Calculated properties

Compound	Space group	Case	measured	Theory	Remark	Computed electronic band gap [eV]
calcite-type zinc carbonate	-	-	-	AM05	-	3.7
In1 P1 S4	I-4	at the r2SCAN geometry	band gap = 3.44 eV	QSGW	-	4.5
tellurium tetrachloride	C2/c	-	-	r²SCAN0	-	4.9
Ba2 Ga1 Te5 Y1	Cmc21	-	band gap = 1.08 eV (powder, diffuse reflectance)	DFT-HSE06	-	1.2
zinc blende boron antimonide	-	at the r2SCAN geometry	-	PBEsol-1/2	-	1.5
La2O2(SO4)	C2/c	-	band gap = 5.3 eV (monoclinic)	RPBE	-	4.6
rock salt calcium telluride	-	r2SCAN+rVV10 optimized structure	optical gap = 4.1 eV	an optimally tuned hybrid with spin-orbit coupling	-	2.6
alpha-quartz GeO2	P3121	-	band gap = 6.6 eV (hexagonal, quartz type)	DFT-HSE06	-	5.5
B12 H10 O24 Zn1	P21/c	-	-	r²SCAN0	-	9.0
rock-salt LiBr	Fm-3m	on the r2SCAN structure	band gap = 7.6 eV	G0W0 from r²SCAN	-	7.8
cubic cesium lead trichloride	-	r2SCAN+rVV10 optimized structure	-	r²SCANh	-	2.8
manganese germanium diphosphide chalcopyrite	-	at the r2SCAN geometry	-	G0W0 from r²SCAN	-	1.7
molybdenum pentafluoride	C2/m	-	-	DFT-r2SCAN	-	0.8
Hg3 Te4 Tl2	C2/c	-	optical gap = 0.9 eV (at an unstated temperature)	RPBE	it relaxed far from the starting structure	1.6
rhombohedral cesium germanium tribromide	-	r2SCAN+rVV10 optimized structure	-	DFT-HSE06	-	1.5
silver pyrovanadate	Pbca	-	-	r²SCAN0	-	3.9
C6 Cr23	Fm-3m	-	band gap = 0 eV (metallic, no gap)	vdW-DF-cx	-	0.0
zabuyelite (lithium carbonate)	C2/c	-	optical gap = 7.5 eV (roughly, between 7.1 and 7.6 eV by the onset's assumed shape, at 295 K, by reflection electron energy loss spectroscopy)	DFT-HSE06	-	7.3
Eu1 Ge1 S4 Zn1	Fddd	-	Eu1 Ge1 S4 Zn1 (orthorhombic, Fdd2): band gap = 2.26 eV (single crystal)	PBE0	-	1.9
Nd3Te4	I-43d	on the r2SCAN+rVV10 structure	-	HISS	4f levels left out	0.0
orthorhombic lithium indium sulfide	-	-	band gap = 3.72 eV (orthorhombic wurtzite-type (beta-NaFeO2 type), single crystal, 80 K, optical absorption edge)	r²SCANh	-	3.4
tetragonal thallium indium diselenide	I4/mcm	-	band gap = 1.12 eV (thermal gap from electrical transport)	HSE06, corrected for spin-orbit coupling	-	1.0
Ag1 Se2 Tl1	P-31m	-	Ag1 Se2 Tl1 (phase not stated): band gap = 0.7 eV	HSE06+D3	-	0.0
iron pyroborate	P-1	using the r2SCAN+U-optimized structure	band gap = 3.6 eV (absorption edge from diffuse reflectance)	mTASK	-	1.9
Cs2In2(Te4O10)(TeO3)2	P-1	-	-	HSEsol	-	4.3
Cs5P5Se12	P-4	on the r2SCAN+rVV10 structure	optical gap = 2.17 eV (approximate, absorption edge)	G0W0 from r²SCAN, plus r²SCAN's shift by spin-orbit coupling	-	2.9
orthoferrite SmFeO3	Pnma	on the r2SCAN+U structure	optical gap = 2.06 eV	r²SCANh	4f levels left out	3.1
double perovskite cesium sodium iron chloride	-	using the Hubbard-U-corrected r2SCAN-rVV10 structure	band gap = 2.07 eV	G0W0 from r²SCAN+U	-	4.3
Eu1 Ga2 Se4	Fddd	-	-	r²SCAN+D4	-	0.3
Li4GeS4	Pnma	on the r2SCAN structure	band gap = 4.13 eV (orthorhombic)	G0W0 from r²SCAN, plus r²SCAN's shift by spin-orbit coupling	-	4.5
B1 lanthanum phosphide	-	r2SCAN+rVV10 optimized structure	-	HISS	-	0.3
Li2Mo2O5(SeO3)2	Pmn21	on the r2SCAN structure	-	DFT-HSE06	-	3.7